4H-SiC (space group P63mc), +4.5% shear strain between [0001] and [1-100]
functional: non-SCC DFTB (tight binding)
remark: without LO-TO splitting
highest Γ-point phonon frequency: 830 cm^-1
experimental value: unstrained SiC (3C (zinc blende), F-43m): highest zone-centre phonon = 797.5 cm⁻¹ (292 K, FTIR reflectance)